formula; space group; case; functional; calculated band gap [eV]; observed
wurtzite magnesium oxide; -; -; CAM-B3LYP; 8.4; MgO (Fm-3m): band gap = 7.7 eV (direct, optical)
thallium(I) nitrate; R3m, #160; fixed KNO3 cell; DFT (LDA); 2.7; -
Ca4PI5; C2/m, #12; -; hybrid DFT (HSE06); 3.0; -
GaAl2N3; Imm2; -; TASK; 4.6; GaAl2N3 (alloy, P63mc): band gap = 4.87 eV (film, optical transmittance and reflectance)